Na2ZnCdAs2 (space group P-4m2, #115)
functional: HSE06
volume: 22.2 Å³/atom

In4GeTe3 (space group I4/mmm)
functional: PBEsol
formation enthalpy: -0.15 eV per atom

BePb3S2Se2 (space group R3m, #160)
functional: r2SCAN
mass per unit volume: 5.920 g/cc
average nearest-neighbor distance ⟨dNN⟩: 2.583 Å
unit cell dimension a: 3.833 Å
cell parameter along the c axis: 56.38 Å
avg. NN distance at the Pb site (4 neighbors): 2.980 Å

RbSeO2F (space group P21/m)
functional: SevenNet-0 (machine-learned potential)
min. optical phonon freq. at Γ (imag. as negative): 33.47 cm-1

FeCu2Ga (space group Fm-3m, #225), at 6 GPa
functional: PBEsol+DMFT
maximum long-time d-shell magnetic moment in the paramagnetic phase: 2.170 μB
largest instantaneous d-shell magnetic moment: 2.468 μB

V2S5 (space group Pmmn, #59)
functional: HSE06+D3
volume: 25.5 Å³/atom

Sn2SiGe2 (space group Cm, #8)
functional: WC
DOS near EF (about ±0.2 eV): 0.048 states/eV per atom

Cs5KSb2 (space group P-6m2, #187), on the lattice of Cs5KBi2
functional: r2SCAN
average nearest-neighbor distance ⟨dNN⟩: 3.899 Å
avg. NN distance at the Sb site (11 neighbors): 4.109 Å

Au6Sn5 (space group C2/c, #15)
functional: r2SCAN
smallest first-neighbour distance of tin: 2.702 Å
maximum first-shell bond length around tin: 3.178 Å

YIn3B4O12 (space group R32, #155), at 16 GPa
functional: G0W0+BSE
index of refraction at 589 nm (excitons included): 1.835

HfSiO4 (space group F-43m, #216)
functional: PBEsol
remark: without LO-TO splitting
ω_max(Γ): 1062 cm-1
experiment: HfSiO4 (I41/amd): highest zone-centre phonon = 1018 cm⁻¹ (Raman spectroscopy)

As4SO7 (space group P-1), at 6 GPa
functional: r2SCAN+D3(BJ)
mass per unit volume: 4.628 g/cc
average nearest-neighbor distance ⟨dNN⟩: 1.749 Å
smallest first-neighbour distance of sulfur: 2.010 Å
maximum first-shell bond length around sulfur: 2.010 Å
(V − V0)/V0: -18.00 %

Co2NiCu (space group P4mm, #99)
functional: LDA
remark: without LO-TO splitting
ω_max(Γ): 295 cm-1

Rb2CdPb (space group Cmcm, #63), on the lattice of Cs2CdPb
functional: PBEsol
GH: 4.56 GPa
E_VRH: 11.41 GPa
VRH Poisson's ratio: 0.252
longitudinal wave speed cL in a polycrystal: 1.750 km/s
vt (polycrystal): 1.008 km/s
θD from the mean sound velocity: 93.40 K

MgLaNi4 (space group F-43m), +1.5% biaxial strain in the (001) plane
functional: LDA
DOS near EF (about ±0.2 eV): 0.982 states/eV per atom

Bi4Se3Te3 (space group R3m, #160), +2.4% uniaxial strain along [11-20]
functional: HSE06+D3
volume: 31.8 Å³/atom

YScPt2 (space group P4/mmm, #123)
functional: PET-OMAD-S (machine-learned potential)
bulk modulus: 123 GPa

In3PAsSb (space group Pm, #6), -3.6% uniaxial strain along [100]
functional: PBEsol
volume: 28.8 Å³/atom

AgP2BiSe6, sheet
functional: LDA
remark: doubtful
ionisation energy: 5.87 eV

YF3 (space group P6_3/mmc, #194), on the lattice of PuF3
functional: mBEEF
theoretical band gap Eg: 7.81 eV

Ag10Au2AlIn3 (space group Pmmm, #47)
functional: PBEsol
remark: doubtful
DOS near EF (about ±0.4 eV): 0.338 states/eV per atom

Pt3O8 (space group R-3, #148), +2% biaxial strain in the (0001) plane
functional: LDA
volume: 10.5 Å³/atom

NaIBr (space group Cm, #8)
functional: PBEsol
remark: doubtful
effective mass of electrons: 0.28 m_e

SnZrMoSe6 (space group P3m1, #156)
functional: LDA
DOS near EF (about ±0.2 eV): 0.282 states/eV per atom

Ag4In3 (space group I4/mmm, #139)
functional: MACE-MPA-0 (machine-learned potential)
min. optical phonon freq. at Γ (imag. as negative): 42.74 cm-1

CuAg4Zn4 (space group I4/mmm, #139)
functional: HISS
volume: 15.6 Å³/atom

AgInGa5 (space group P4/mmm), +1.2% biaxial strain in the (110) plane
functional: r2SCAN+SOC
theoretical band gap Eg: 0.00 eV

Hg3Zn3SSe5 (space group P3m1, #156)
functional: Stillinger-Weber (force field)
volume: 24.8 Å³/atom

Ba2GaSn2 (space group Cmc2_1, #36)
functional: r2SCAN
volume: 37.2 Å³/atom

Fe3PtNi4 (space group C2/m), -4.5% biaxial strain in the (010) plane, other dimensions held
functional: PET-OMat-S (machine-learned potential)
total energy per atom referenced to zero strain: 37.95 meV per atom
average in-plane normal stress (+ tensile, − compressive): -15.48 GPa

ZrPtS4 (space group P2/m, #10), +1% uniaxial strain along [001]
functional: PET-OMat-S+D3(BJ) (machine-learned potential)
volume: 20.0 Å³/atom

Ga2Al3N5 (space group Imm2)
functional: PBEsol
hole effective mass (harmonic mean over directions): 0.888 m_e